Simulation summary

According to GGA-PBE, GeCSi6 in Pm (-3% biaxial strain in the (001) plane) has a volume of 17.3 Å³/atom.
According to PET-MAD-S 1.6 (machine-learned potential), TaNb2N3 in Amm2 (+1.5% uniaxial strain along [100]) has a volume of 11.0 Å³/atom.
At the r2SCAN+D3(BJ) level, bismuth(III) oxide in P-3m1 shows a volume of 15.1 Å³/atom. When Bi2O3 (P-421c) is measured, the volume is 16.91 Å³/atom (diffraction).
According to PET-MAD-S 1.6 (machine-learned potential), NaAlSi in P4/nmm (+0.75% uniaxial strain along [001]) has a volume of 20.7 Å³/atom. Measurements on unstrained NaAlSi (P4/nmm) find a volume of 21.03 Å³/atom (diffraction).
At the r2SCAN+D3(BJ) level, In2GaAsSb2 in P3m1 shows a volume of 30.3 Å³/atom.
According to GGA-PBE, rock-salt yttrium nitride in Fm-3m (-3% uniaxial strain along [110]) has a volume of 14.4 Å³/atom. Experiment gives unstrained YN (Fm-3m) a volume of 14.65 Å³/atom (diffraction).
At the GGA-PBEsol level, MgGaAlO4 in Imma (-1.6% uniaxial strain along [100]) shows a volume of 9.9 Å³/atom.
At the GGA-PBE level, KNbO3 in P4mm (+1.6% uniaxial strain along [100]) shows a volume of 13.5 Å³/atom. As measured, unstrained KNbO3 (P4mm) has a volume of 12.98 Å³/atom (diffraction).
At the GGA-PBEsol level, MgCd2S3 in Pmn21 shows a volume of 24.0 Å³/atom.
According to GGA-PBEsol, ordered Sn0.5Si0.5O2 in C2 has a volume of 18.1 Å³/atom.
According to PET-OMAD-S (machine-learned potential), Al5BN6 in P3m1 has a volume of 9.8 Å³/atom.
At the PET-OMat-S (machine-learned potential) level, CoPtAl in P3m1 shows a volume of 13.6 Å³/atom.
At the GGA-PBE level, Pt2Ni2Ga3Al3 in Pm (+1.5% biaxial strain in the (001) plane) shows a volume of 15.6 Å³/atom.
According to DFT-LDA, Ag2In2SSe3 in C2 (-2.25% uniaxial strain along [100]) has a volume of 25.4 Å³/atom.
At the GGA-PBEsol level, CuAu2Sb2 in I4/mmm shows a volume of 21.3 Å³/atom.
At the PET-OMAD-S (machine-learned potential) level, rock-salt yttrium monoselenide in Fm-3m (at 4 GPa) shows a volume of 21.9 Å³/atom. In experiments on YSe (Fm-3m) at ambient pressure, the volume is 23.19 Å³/atom (diffraction).